* zinc blende CdSe [F-43m, #216], at a pressure of 6 GPa: Stillinger-Weber (force field) volume 25.1 Å³/atom; vs measured: CdSe (P63mc) at ambient pressure: volume = 28.05 Å³/atom (diffraction)